Simulation summary

PET-OMAD-S (machine-learned potential) predicts that orthorhombic Ti<sub>2</sub>W<sub>2</sub>CN [Imm2] has an atomic volume of 12.2 Å3/atom. PBEsol gives monoclinic LaHO<sub>2</sub> [P2<sub>1</sub>/m] an atomic volume of 13.1 Å3/atom. PBE gives TiNbRe2 [C2/m] an atomic volume of 15.8 Å3/atom. SevenNet-l3i5 (machine-learned potential) gives tetragonal Mg<sub>2</sub>TeSe [P4/nmm] (superlattice with a 4 + 4 repeat) an atomic volume of 23.9 Å3/atom. PBE gives monoclinic TiTaMo<sub>2</sub> [C2/m] an atomic volume of 16.5 Å3/atom. rev-vdW-DF2 gives trigonal MoVTe<sub>2</sub>Se<sub>2</sub> [P3m1] an atomic volume of 22.6 Å3/atom. r2SCAN gives CuAu-ordered Ga<sub>2</sub>AsP (superlattice with a 1 + 1 repeat) an atomic volume of 21.5 Å3/atom. PET-OMAD-S (machine-learned potential) predicts that TaMoW6 [R-3m] (1 + 1 superlattice) has an atomic volume of 15.9 Å3/atom. PBEsol gives orthorhombic HfZrN [Cmmm] (superlattice with a 1 + 1 repeat) an atomic volume of 15.4 Å3/atom. Experimentally, GeO2 (P42/mnm) has a volume of 9.26 Å³/atom (diffraction). LDA gives ideal β-cristobalite GeO<sub>2</sub> an atomic volume of 20.9 Å3/atom. rev-vdW-DF2 gives monoclinic SnGe<sub>3</sub>TeSe<sub>2</sub>S [Pm] (superlattice with a 1 + 1 repeat) an atomic volume of 25.2 Å3/atom. vdW-DF-C09 predicts that tetragonal LaCo<sub>2</sub>Ge<sub>2</sub> [I4/mmm] has an atomic volume of 16.7 Å3/atom. PBEsol gives trigonal PdPtTe<sub>2</sub>Se<sub>2</sub> [P3m1] (superlattice with a 2 + 2 repeat) an atomic volume of 21.6 Å3/atom. PBEsol gives tetragonal ZnCdSeTe [P-4m2] (superlattice with a 4 + 4 repeat) an atomic volume of 27.8 Å3/atom. revPBE predicts that monoclinic RuPtNi<sub>2</sub>Si<sub>4</sub> [Pm] has an atomic volume of 13.7 Å3/atom. r2SCAN gives rhombohedral K<sub>2</sub>SeBr<sub>3</sub>Cl<sub>3</sub> [R3m] (superlattice with a 1 + 1 repeat) an atomic volume of 29.6 Å3/atom. PET-OMat-S (machine-learned potential) gives orthorhombic AlGaPAs [Pmm2] (superlattice with a 3 + 3 repeat) an atomic volume of 22.2 Å3/atom. PBEsol gives Cu2PdSn [Pmn21] an atomic volume of 14.5 Å3/atom. MACE-MPA-0 (machine-learned potential) predicts that tetragonal SrCo<sub>2</sub>As<sub>2</sub> [I4/mmm] has an atomic volume of 18.4 Å3/atom. r2SCAN predicts that tetragonal ThPSe [P4/nmm] has an atomic volume of 23.4 Å3/atom. SevenNet-0 (machine-learned potential) predicts that monoclinic FeCoPt<sub>2</sub>B<sub>4</sub> [Pm] (remark: doubtful: it relaxed to a cell whose proportions differ from the given one's by over 8%) has an atomic volume of 9.7 Å3/atom. PBEsol predicts that ordered PbSnTe0.5S0.5Se [P4/mmm] ((3+3) SL) has an atomic volume of 28.1 Å3/atom. Experiment gives SnSb (Fm-3m) a volume of 28.79 Å³/atom (diffraction). r2SCAN gives hexagonal SnSb [P6/mmm] (superlattice with a 1 + 1 repeat) an atomic volume of 28.2 Å3/atom. rev-vdW-DF2 gives trigonal WMoS<sub>2</sub>Te<sub>2</sub> [P3m1] an atomic volume of 21.2 Å3/atom.